{"formula": "CuO₂", "sg": "Cmcm", "measured": "CuO2 (Fmmm): volume = 18.93 Å³/atom (diffraction)", "xc": "PBE+D3(BJ)", "volume [Å³ per atom]": 9.7}
{"formula": "C36 Laves phase Co₂Nb", "case": "+1.6% uniaxial strain along [1-100]", "xc": "r²SCAN", "mean lateral strain ε_lat [%]": -0.436}
{"formula": "InAlN₂", "sg": "R-3m", "xc": "PET-OMat-S (machine-learned potential)", "volume [Å³ per atom]": 10.7}
{"formula": "SnGeO₂", "sg": "Cmc2₁", "case": "at 4.5 GPa", "xc": "rev-vdW-DF2", "directionally averaged hole effective mass (harmonic mean) [m0]": 1.054}
{"formula": "AlW₄C₃", "sg": "P6₃/mmc", "xc": "PET-OMAD-S (machine-learned potential)", "lowest zone-centre optic mode frequency (negative when imaginary) [cm^-1]": 32.28}
{"formula": "WTa₂C₃", "sg": "C2/m", "case": "at 15 GPa", "xc": "GGA-PBEsol", "lattice parameter a [Å]": 13.40, "unit-cell parameter b [Å]": 3.080, "lattice constant c [Å]": 6.142, "theoretical density [g/cm3]": 15.65, "mean nearest-neighbour (NN) spacing [Å]": 2.167, "shortest W nearest-neighbour distance [Å]": 2.163}
{"formula": "CoCl₂", "case": "nanosheet", "xc": "HSE", "computed band gap Eg [eV]": 4.13}
{"formula": "Sr₂SiN₂Cl₂", "sg": "C2/m", "xc": "HSE", "computed minimum direct band gap [eV]": 4.329}
{"formula": "PtNi2", "sg": "Immm", "xc": "GGA-PBEsol", "DOS within ~0.2 eV of EF [states/eV per atom]": 1.493, "mean Fermi velocity ⟨vF⟩ [10⁵ m/s]": 2.666, "spin polarization near EF [%]": -68.33, "highest spin moment of any atom [Bohr magnetons]": 0.679}
{"formula": "AgLaOS", "sg": "P3m1", "measured": "AgLaOS (P4/nmm): volume = 18.74 Å³/atom (diffraction)", "xc": "GGA-PBE", "volume [Å³ per atom]": 22.4}
{"formula": "MnFeCo4Ni2", "sg": "P3m1", "case": "+1% biaxial strain in the (0001) plane", "xc": "r²SCAN", "DOS within ~0.2 eV of EF [states/eV per atom]": 0.630, "spin polarization near EF [%]": -51.87, "highest spin moment of any atom [Bohr magnetons]": 3.123}
{"formula": "SnAlSrH", "sg": "P3m1", "xc": "GGA-PBEsol", "lowest zone-centre optic mode frequency (negative when imaginary) [cm^-1]": 110.6}